Formula; Space group; Functional; Result; observed
SnGeS₃; P2₁/c, #14; LAK; "cell length a 7.478 Å; length of lattice vector b 11.129 Å; lattice parameter c 6.937 Å; angle β between lattice vectors a and c 107.30 deg"; b = 10.22, c = 6.873 Å (on the paper's own axes)
rock-salt lutetium nitride; -; RPBE; formation enthalpy -1.58 eV per atom; formation enthalpy -72.2 kcal/mol (NaCl type)
scheelite-type barium molybdate; -; PBE0; ion-clamped dielectric constant 3.21; -
NaYbS₂; R-3m, #166; r²SCAN0; computed Eg 3.95 eV; optical gap 2.7 eV (roughly, at an unstated temperature, by optical absorption)